DFT results

Measurements on YOF (R-3m) find a formation enthalpy of -1235 kJ/mol (powder, 298 K, oxide melt drop solution calorimetry). Calculations on YOF (yttrium oxide fluoride) in P-3m1, #164 with r2SCAN+D4 yield a ΔE_f of -4.2 eV atom⁻¹.